First-principles data

r²SCAN gives monoclinic Ag4ScY (space group C2/m) (+1.5% biaxial (010) strain at constant perpendicular cell length) (remark: without LO-TO splitting) a highest zone-center phonon frequency of 209 cm-1.
AM05 gives tetragonal Al2CuNiRu (space group I4mm) (remark: doubtful: it includes the strain energy of another functional's geometry) a formation energy of -0.48 eV/atom.
HSE06 gives triclinic AuCuPdSn (space group P-1) a volume of 16.4 Å³/atom.
HSE06 predicts that CGaV2 MAX phase has a lowest optical phonon at the zone centre (negative if imaginary) of 101.7 cm⁻¹.
MACE-MPA-0 (machine-learned potential) gives hexagonal Mg3Si2Sr3Zn (space group P-62m) a shear modulus (Hill average) of 26.75 GPa, a Young's modulus (Hill average) of 65.79 GPa, an elastic constant C11 of 70.20 GPa, an elastic constant C12 of 22.55 GPa, an elastic constant C13 of 26.51 GPa and an elastic constant C33 of 74.48 GPa.
r²SCAN gives orthorhombic O4SiSn (space group Cmmm) a density of 5.923 g/cm³, a mean distance to the nearest neighbour of 1.833 Å, a lattice constant a of 6.251 Å, a lattice constant b of 6.422 Å, a lattice constant c of 2.945 Å and a mean distance from the Si site to its 6 nearest neighbours of 1.826 Å.
SevenNet-0+D3(BJ) (machine-learned potential) predicts that Al3GaPAs2Sb (space group P1) has a volume of 23.3 Å³/atom.
PET-OMat-S (machine-learned potential) predicts that 4H-Ge (-2.4% [11-20] uniaxial strain, lateral dimensions fixed) (remark: without LO-TO splitting) has a highest zone-center phonon frequency of 287 cm-1. Experiment gives unstrained Ge (diamond, Fd-3m) a highest zone-centre phonon of 300.6 cm⁻¹ (Raman).
TPSS predicts that L21 Co2GaMn ((111) in-plane biaxial strain of -1%) has a calculated band gap of 0.00 eV. Measurements on unstrained Co2GaMn (Fm-3m) find a band gap of 0 eV (a metal, no gap).
DD-r²SCANH+SOC gives rhombohedral Ga3InSe2Te2 (space group R3m) ((0001) in-plane biaxial strain of +1%) a calculated band gap of 0.86 eV.
GAM gives tetragonal Li2O4PTl (space group I-42m) a formation energy of -1.87 eV/atom.
r²SCAN+SOC gives tetragonal Al2NbW5 (space group P-4m2) a volume of 15.6 Å³/atom.
rVV10 predicts that rhombohedral S8TiZr3 (space group R-3m) has a lowest optical phonon at the zone centre (negative if imaginary) of 13.85 cm⁻¹.
r²SCAN+SOC gives CsRb2BiF6 (space group R3) (-1% biaxial strain in the (0001) plane) a volume of 23.2 Å³/atom.
LDA gives tetragonal Li2O (space group P42/mnm) a formation energy of -2.03 eV/atom. Experimentally, Li2O (antifluorite, Fm-3m) has a formation enthalpy of -2.0685 eV/atom (298 K).
optB88-vdW gives tetragonal Mn2V (space group I4/mmm) (remark: without LO-TO splitting) a highest zone-center phonon frequency of 334 cm-1.
HISS predicts that trigonal Au9CdIn2 (space group P-3m1) has a volume of 18.2 Å³/atom.
PBEsol predicts that orthorhombic H4I2Rb2SSe (space group Pmm2) has a calculated band gap of 3.61 eV.
PBEsol gives ErRh2PtB (space group P4/mmm) a volume of 14.6 Å³/atom.
HSE06+D3(BJ) predicts that trigonal AsGaSiTe (space group P3m1) has a volume of 24.6 Å³/atom.
PET-MAD-S 1.6 (machine-learned potential) gives trigonal RaSe3Sr2 (space group P-3m1) ((11-20) in-plane biaxial strain of -1%) an energy relative to the unstrained cell of 1.718 meV/atom and a mean in-plane stress, positive in tension of -0.833 GPa.
PBEsol gives orthorhombic Al5As6In (space group C222) a formation energy of -0.39 eV/atom.
HSE12+SOC gives Sn2Cd2SeTe3 (space group R3m) a calculated band gap of 0.00 eV.
r²SCAN gives ScPt2In (space group I-4m2) a volume of 17.4 Å³/atom.